Computed values

According to PBEsol, terbium oxytelluride in I4/mmm has a mean atomic volume of 19 A^3/atom. Measurements on it find a volume of 19.32 Å³/atom (diffraction).
According to PBEsol, PbCu₃ in R3̄m has an electronic density of states near the Fermi level (within about 0.4 eV) of 0.308 states/eV per atom and a ΔE relative to Pmmn of -32.19 meV/atom.
At the HSE06 level, MnTe₅ in Cmmm (remark: not the ground state) shows a total magnetic moment per atom of 0.7 μB/atom.
According to PET-OMAD-S (machine-learned potential), HfPt7 in Fm-3m has a minimum optical phonon frequency ω_min at the Γ point (imaginary modes negative) of 84.52 cm-1.